DFT results

BaMg4Ga2Al (space group P4/mmm) / PET-OMAD-S (machine-learned potential) / GH 22.85 GPa / Young's modulus (Voigt–Reuss–Hill average) 56.85 GPa / C11 66.68 GPa / C12 19.36 GPa / C13 24.83 GPa / C33 61.60 GPa
SnSi7 (space group P-4m2), +1% biaxial strain in the (001) plane, other dimensions held / rVV10 / calculated smallest valence-to-conduction band gap at the same k-point 0.413 eV
Rh2PdSb (space group I4/mmm) / DFT-r2SCAN / ΔEf -0.28 eV per atom
L21 MnCo2Si, +1% biaxial strain parallel to (001) / DFT-HSE06 / calculated bandgap energy 0.00 eV [experiment: unstrained MnCo2Si (full-Heusler, Fm-3m): band gap = 0 eV (metallic, no gap)]
Ta4AlW5 (space group P4/mmm) / AM05 / calculated bandgap energy 0.00 eV
WCu5 (space group Cmmm) / DFT-r2SCAN / DOS within ~0.2 eV of EF 0.629 states/eV per atom
Cd2InPN4 (space group Pmn2_1) / WC (remark: doubtful: the gap is so narrow that the bands may be inverted) / directional harmonic mean hole mass ⟨1/mh*⟩⁻¹ 1.010 m_e
CrSe2 (space group P-3m1) / DFT (LDA) / DOS within ~0.2 eV of EF 0.637 states/eV per atom / ⟨vF⟩ 3.348 10⁵ m/s / DOS spin polarization near EF 67.49 % / largest local spin magnetic moment μ_spin 2.253 μB
Ti2NbC (space group C2/m) / DFT-r2SCAN (remark: without LO-TO splitting) / highest Γ-point phonon frequency 644 cm-1
HfMo3C4 (space group Cmmm) / DFT-HSE06 / Debye temperature ΘD from the average sound velocity 682.1 K
Li5CuO4 (space group C2/m), -1% biaxial strain in the (100) plane / DFT-HSE06 / lowest q = 0 optical phonon frequency ν_opt (minus sign if imaginary) 263.1 cm-1
half-Heusler ZrRhBi, at the lattice parameters of ZrRhSb / GW (G0W0 from PBEsol) / calculated smallest valence-to-conduction band gap at the same k-point 1.762 eV
Hf4ZnAlN2 (space group P-6m2) / DFT-PBEsol / bulk modulus B0 160 GPa
Sc5AuS8 (space group F-43m) / DFT-PBEsol (remark: doubtful) / total (electronic + ionic) dielectric constant 17.2
TaMo3 (space group P2/m) / DFT-PBEsol / λe-ph 0.226 / electronic MFP λe (T = 300 K) 21.08 nm
CaAg2TiS4 (space group I-4) / DFT-PBEsol / total (electronic + ionic) dielectric constant 10.9
TiCu4Al3 (space group I4/mmm) / PET-OMat-S (machine-learned potential) (remark: without LO-TO splitting) / highest Γ-point phonon frequency 323 cm-1
MgRuGa (space group I4mm) / SevenNet-0 (machine-learned potential) / ΔEf -0.31 eV per atom
ordered BaMg0.5Cd0.5Ga3 (space group C222) / OFR2 / DOS within ~0.4 eV of EF 0.336 states/eV per atom
Sr4AsBiO (space group I4mm) / SevenNet-l3i5 (machine-learned potential) / volume per atom 30.7 A^3/atom
ordered Cd0.75Zn0.25S (space group I-42m) / MACE-MPA-0 (machine-learned potential) / volume per atom 24.6 A^3/atom
YNiGa2 (space group R-3m) / r2SCAN+rVV10 / basal-plane ρλ 10.62 10⁻¹⁶ Ω m² / bulk resistivity × MFP, c direction 30.38 10⁻¹⁶ Ω m²
CuGaW2O6 (space group R3) / DFT-PBEsol / DOS within ~0.2 eV of EF 0.504 states/eV per atom
Li3Sb (space group Fm-3m), +3% biaxial strain in the (001) plane / SevenNet-0 (machine-learned potential) / volume per atom 17.9 A^3/atom [experiment: unstrained Li3Sb (Fm-3m): volume = 17.64 Å³/atom (diffraction)]